Calculated properties

Crystal, Symmetry, System, measured, Functional, Remark, Result
Nb2Mn, "I4/mcm, tetragonal", -, -, HSE06 hybrid DFT, -, computed band-gap energy 0.00 eV
SrO3, Aea2, +1.5% shear strain between [100] and [010], -, WC, -, computed band-gap energy 2.08 eV
3C-silicon carbide, "F-43m, cubic", [110]–[001] shear strain: +0.75%, "unstrained SiC (3C (zinc blende), F-43m): highest zone-centre phonon 797.5 cm⁻¹ (292 K, FTIR reflectance)", r2SCAN+D4, without LO-TO splitting, maximum zone-center phonon frequency (no LO-TO splitting) 808 cm⁻¹
Ca2Ag3, Immm, on the lattice of Ca2Pd3, -, optB88-vdW, -, mean density of states in a window of roughly ±0.2 eV centred on E_F 0.527 states/eV per atom